HSE06@PBE predicts that cubic SrF₂ [Fm-3m, cubic] has a calculated bandgap energy of 8.8 eV.
optB88-vdW predicts that a two-dimensional crystal of monoclinic Bi₂Sb₂SeSTe₄ [Cm, monoclinic] (number of layers: 1) has a calculated bandgap energy of 1.0 eV.
PBE gives the (11-20) surface of CdZnSSe [P3m1] (6.1 Å film) a calculated bandgap energy of 2.0 eV. As measured, Cd0.5Zn0.5S0.5Se0.5 (wurtzite, P63mc) has a band gap of 2.45 eV (film, 300 K, optical transmission).
HSEsol gives the (110) facet of tetragonal ordered Sc₀.₅Al₀.₅N [P4/mmm, tetragonal] (4.3 Å slab) a calculated bandgap energy of 2.1 eV.
HSE06@PBE predicts that rhombohedral NaLiNb₂O₆ [R3, rhombohedral] has a calculated bandgap energy of 5.1 eV.
r²SCAN gives a two-dimensional crystal of monoclinic TiSnS₄ [C2/m, monoclinic] (N = 2 layers) a calculated bandgap energy of 0.3 eV.
HSE06@PBE predicts that the (10-10) surface of wurtzite MgO [P63mc] (11.5 Å film) has a calculated bandgap energy of 4.4 eV. Measurements on bulk MgO (magnesia, Fm-3m) find a band gap of 7.8 eV.
rev-vdW-DF2 gives a (11-20)-oriented slab of ThHg₂ (thickness ≈ 7 Å, In substituted for the outermost Hg) a calculated bandgap energy of 0.0 eV.
PBEsol gives a two-dimensional crystal of ordered InTe₀.₇₅S₀.₂₅ a calculated bandgap energy of 1.4 eV.
HSE06 predicts that a two-dimensional crystal of rhombohedral SnBiSbTe₄ [R3m, rhombohedral] (N = 2 layers) has a calculated bandgap energy of 0.7 eV.
HSE06 gives triclinic LuScGeSiO₇ [P1, triclinic] a calculated bandgap energy of 6.4 eV.
r²SCAN gives orthorhombic TiSiO₄ [Pmn2₁, orthorhombic] a calculated bandgap energy of 2.1 eV.